With r2SCAN, we obtain for LiInO2 in P41212 a calculated band gap of 2.2 eV. When LiInO2 (tetragonal, I41/amd) is measured, the band gap is 4.0 eV (powder, UV-vis diffuse reflectance).
With PBE0@PBE, we obtain for zinc tetraphosphide in No. 92 (ε_[100] = -1.2%, uniaxial) a calculated band gap of 1.9 eV.
With revPBE, we obtain for In4SbAs3 in No. 215 a calculated band gap of 0.0 eV.
Calculations on KMgYN2 in No. 115 (at p = 2 GPa) with HSE06@PBE yield a calculated band gap of 2.2 eV.
With PBE, we obtain for Mg2CrMoO8 in No. 119 (remark: doubtful) a calculated band gap of 2.5 eV.
With PBE, we obtain for a 2D form of BiSbSeTe2 (+1% in-plane biaxial strain) a calculated band gap of 0.7 eV.
With PBEsol, we obtain for MnSiSb2 in No. 156 (under biaxial strain of +3% in the (0001) plane) a calculated band gap of 0.0 eV.
Calculations on HfVO4 in Cm with PBEsol yield a calculated band gap of 0.2 eV.
With GFN1-xTB (tight binding), we obtain for PbSi3CGe3 in No. 160 (at p = 1.5 GPa) a calculated band gap of 0.0 eV.
Calculations on Ga2HfZrP4F2 in Imm2 (at 2 GPa) with PBE0 yield a calculated band gap of 1.1 eV.
Calculations on Tl3Mg in P63/mmc (-3% uniaxial strain along [11-20]) with WC yield a calculated band gap of 0.0 eV.
Calculations on YScIr4 in No. 216 with PBE yield a calculated band gap of 0.0 eV.
Calculations on GeSiN2O in Cm (-1.2% uniaxial strain along [001]) with HSE06@PBE yield a calculated band gap of 5.2 eV.
With HSE06, we obtain for Sc3In2N5 in No. 12 a calculated band gap of 2.8 eV.
With GW (G₀W₀@PBE), we obtain for ice VIII (dihydrogen monoxide) in No. 141 (under biaxial strain of -1% in the (001) plane) a calculated band gap of 8.7 eV. Measurements on unstrained H2O (ice, P63/mmc) find an optical gap of 7.4 eV (ultraviolet absorption edge).
With WC, we obtain for FeSi-type RuGe (remark: doubtful: the gap is so narrow that the bands may be crossed or inverted) a calculated band gap of 0.1 eV. In the lab, it shows a band gap of 0.15 eV (B20 cubic, ceramic, electrical resistivity).
With PBE0@PBE, we obtain for zinc-blende InP in F-43m (-1% biaxial strain in the (001) plane) a calculated band gap of 2.0 eV. Measurements on unstrained InP (F-43m) find a band gap of 1.35 eV (300 K).
With PBEsol, we obtain for H2NbBiO6 in No. 148 a calculated band gap of 1.0 eV.
With HSE06, we obtain for SiGe7 in No. 38 (ε_[010] = -1%, uniaxial) a calculated band gap of 0.5 eV.
With HSE06@PBE, we obtain for Mg3ZnCd2S3Se3 in No. 8 a calculated band gap of 2.7 eV.
With PBEsol, we obtain for Mn2OSe in R-3m (on the lattice of Fe2OSe) a calculated band gap of 0.0 eV.
Calculations on Ba2TiRuO6 in No. 225 with PBE+rVV10L yield a calculated band gap of 0.0 eV.
Calculations on SnGeS3Se in No. 1 (under biaxial strain of -1.5% in the (001) plane) with LDA yield a calculated band gap of 1.6 eV.
With GW (G₀W₀@PBEsol), we obtain for InAlPAs in No. 25 (ε_[100] = +2%, uniaxial) a calculated band gap of 1.8 eV.